Simulation summary

Within GGA-PBEsol, TiAu4 in I4/m (under uniaxial strain of +1.5% in the [100] direction) is found to have a mean atomic volume of 16.6 Å3/atom.
Sr2Fe4GeP3 in Amm2 was studied in MACE-MPA-0 (machine-learned potential), where its mean atomic volume equals 16.9 Å3/atom.
Within r²SCAN+D3(BJ), Mo2W2S7Te in P3m1 (under uniaxial strain of +1.6% in the [11-20] direction) is found to have a mean atomic volume of 18.9 Å3/atom.
Within HISS, Mo2TaNbAs6 in Cm (P = 12 GPa) is found to have a mean atomic volume of 16.4 Å3/atom.
Within r²SCAN+SOC, ZrNbMo2Si2 in Pmn21 is found to have a mean atomic volume of 16.1 Å3/atom.
wurtzite-stannite MgCu2SiSe4 was studied in GGA-PBEsol, where its mean atomic volume equals 21.6 Å3/atom. When it is measured, the volume is 21.98 Å³/atom (293 K, diffraction).
Hf2SnS4Se2 in P3m1 (-0.75% biaxial strain in the (0001) plane) was studied in DFT-LDA, where its mean atomic volume equals 21.8 Å3/atom.
Cr4CP3 in C2 (P = 8 GPa) was studied in GGA-PBEsol, where its mean atomic volume equals 10.2 Å3/atom.
TiV2Mo in Immm was studied in GGA-PBEsol, where its mean atomic volume equals 14.3 Å3/atom.
Within r²SCAN, Ga3Al5P7As in R3m (under biaxial strain of -0.75% in the (0001) plane) is found to have a mean atomic volume of 20.4 Å3/atom.
Within r²SCAN, Ga2B2P3Sb in R3m (under biaxial strain of +3% in the (0001) plane) is found to have a mean atomic volume of 18.4 Å3/atom.
ScFeSb in P63mc (no spin) was studied in GGA-PBEsol, where its mean atomic volume equals 17.2 Å3/atom.
wurtzite gallium antimonide was studied in r²SCAN, where its mean atomic volume equals 28.8 Å3/atom.
SrCu4Ge3 in P4/mmm was studied in MACE-MPA-0 (machine-learned potential), where its mean atomic volume equals 17.7 Å3/atom.
Zr2TiCo2Si3 in Cmc2_1 (under biaxial strain of +1% in the (001) plane) was studied in GGA-PBEsol, where its mean atomic volume equals 14.7 Å3/atom.
Y4AsN2Se in P2/m was studied in GGA-PBEsol, where its mean atomic volume equals 18.4 Å3/atom.
K2HgTiSe4 in I-42m was studied in MACE-MPA-0+D3(BJ) (machine-learned potential), where its mean atomic volume equals 26.8 Å3/atom.
Within rev-vdW-DF2, MoSn2S4Se2 in C2/m (+1% biaxial strain in the (001) plane) is found to have a mean atomic volume of 22.6 Å3/atom.
MnPd5 in Amm2 (under uniaxial strain of -0.75% in the [100] direction) was studied in MACE-MPA-0 (machine-learned potential), where its mean atomic volume equals 15.5 Å3/atom.
SrMg4O5 in C2/m (under biaxial strain of +3% in the (001) plane) was studied in GGA-PBEsol, where its mean atomic volume equals 11.3 Å3/atom.
Within HSE, K3SbO4 in P-43n (under biaxial strain of -3% in the (001) plane) is found to have a mean atomic volume of 20.0 Å3/atom.
kesterite-type CZTS (under uniaxial strain of -3.6% in the [110] direction) was studied in r²SCAN, where its mean atomic volume equals 19.5 Å3/atom. As measured, unstrained Cu2ZnSnS4 (I-4) has a volume of 20.02 Å³/atom (293 K, diffraction).
CaCd2P2 in P-3m1 (under biaxial strain of +2% in the (0001) plane) was studied in DFT-LDA, where its mean atomic volume equals 21.5 Å3/atom. As measured, unstrained CaCd2P2 (P-3m1) has a volume of 22.28 Å³/atom (diffraction).
PbHg2Zn2Se5 in R3m was studied in r²SCAN+rVV10, where its mean atomic volume equals 27.7 Å3/atom.
Ti2VSnSe8 in P3m1 was studied in rev-vdW-DF2, where its mean atomic volume equals 22.7 Å3/atom.
Cs2HfClBr5 in I4mm was studied in HSE, where its mean atomic volume equals 37.6 Å3/atom.
Co7Au2 in P-31m was studied in r²SCAN, where its mean atomic volume equals 12.7 Å3/atom.
CaLaPd2As2 in P-3m1 was studied in GGA-PBEsol, where its mean atomic volume equals 21.3 Å3/atom.
NaScTe2 in R-3m was studied in r²SCAN, where its mean atomic volume equals 28.9 Å3/atom.
Within DFT-LDA, Ni2CuSb in P4/mmm is found to have a mean atomic volume of 12.5 Å3/atom.
PbSn2HgSe4 in P2/m was studied in PET-OMat-S (machine-learned potential), where its mean atomic volume equals 27.6 Å3/atom.
In6AlSb7 in R3m (under uniaxial strain of -1% in the [0001] direction) was studied in GGA-PBEsol, where its mean atomic volume equals 33.7 Å3/atom.